First-principles data

Formula	Space group	Case	Theory	Remark	Calculated band gap [eV]	lab value
trigonal Hf2TiN3	P-3m1	(10-10)-oriented surface, 10.8 Å thick film	GGA-PBEsol	-	0.00	-
rhombohedral PbSnSTe	R3m	(11-20)-oriented surface, 6.5 Å thick film	WC	-	0.36	-
InVO4	Cmcm	-	HSE03	-	4.40	-
tetragonal PtNiAl2	I4/mmm	-	LDA	-	0.00	-
monoclinic yttrium niobate	P21	(100)-oriented surface, 5.1 Å thick film	GGA-PBE	-	2.76	bulk YNbO4 (C2/c): band gap = 4.1 eV
orthorhombic rubidium sulphide	Pnma	(010)-oriented surface, 7.6 Å thick film	PBE0@PBE	-	2.94	-
ZrBeSi	P63/mmc	(11-20) surface, 9.3 Å film	HSE06	-	0.00	-
monoclinic hafnia	P21/c	(010)-oriented surface, 5.2 Å thick film	HSE06@PBE	-	3.43	bulk HfO2 (monoclinic, P21/c): band gap = 5.7 eV
1T-tin(IV) selenide	-	free-standing 2D crystal, layer count 1	LDA	-	0.68	bulk SnSe2 (1T layered hexagonal (trigonal), P-3m1): band gap = 1.0 eV (optical absorption)
CsKF2	P4/mmm	(110) surface, 11.7 Å film	RPBE	-	4.29	-
tetragonal sodium lanthanum oxide	I41/amd	(110)-oriented surface, 5.1 Å thick film	GGA-PBE	-	1.13	-
SrB6	Pm-3m	(110) surface, 14.8 Å film	GGA-PBEsol	-	0.00	bulk SrB6 (cubic hexaboride (CaB6 type), Pm-3m): band gap = 1.0 eV (20 K, ARPES)
monoclinic Na2CoGaO4	C2/m	(010)-oriented surface, 5.9 Å thick film	GGA-PBEsol	doubtful: the gap is so narrow that the bands may be crossed or inverted	0.12	-
monoclinic SnPtS4	P2/m	free-standing 2D crystal, 3-layer stack	LDA	-	0.97	-
rhombohedral PbCdSeTe	R3m	(11-20)-oriented surface, 4.3 Å thick film	GGA-PBEsol	-	1.46	-
zinc(II) selenide	-	(10-10) slab, thickness ~10 Å, O replacing the outermost Se atoms	PBE+D3(BJ)	-	0.92	-